Simulation summary

Task: estimate the r²SCAN result for orthorhombic YMg₅ (Cmmm).
Answer: d_max from Mg to its first coordination shell 3.366 angstrom

Experiment gives FeCr2S4 (Fd-3m) at ambient pressure a volume of 17.83 Å³/atom (diffraction).
Q: What does GGA-PBEsol give for FeCr2S4 (C2/m) (at 12 GPa)?
A: The volume is 12.0 A^3/atom.